Calculated properties

PtBaK2O4 (I-4m2); AM05; volume 17.5 Å³ per atom
Pd4S (P-42_1c); GGA-PBEsol; volume 14.4 Å³ per atom
RhKSe2 (R3m), +1.5% biaxial strain in the (0001) plane; r²SCAN; calculated smallest direct gap 1.186 eV
ScInAlN3 (P3m1), -1.5% uniaxial strain along [1-100]; GGA-PBEsol; lowest optical phonon at the zone centre (negative if imaginary) 130.4 cm⁻¹; mean lattice thermal conductivity at 300 K 10.04 W/(m K); lattice thermal conductivity across the c axis at 300 K 10.82 W/(m K); lattice thermal conductivity along the c axis at 300 K 8.490 W/(m K); mean lattice thermal conductivity at 300 K with a single isotope of each element 10.05 W/(m K)
stannite HgCu2GeS4, -0.5% biaxial strain in the (110) plane; HSE; volume 20.1 Å³ per atom; vs experiment: unstrained HgCu2GeS4 (I-42m): volume = 19.84 Å³/atom (diffraction)
Bi2AuGa (R3m), at 6 GPa; HSE (remark: without LO-TO splitting); highest zone-center phonon 209 cm⁻¹
PdPb2 (I4/mcm), on the lattice of PdIn2; r2SCAN+SOC; density of states within about 0.2 eV of the Fermi level 0.441 states/eV per atom
Ti5Co (Cmmm); HSE; volume 15.6 Å³ per atom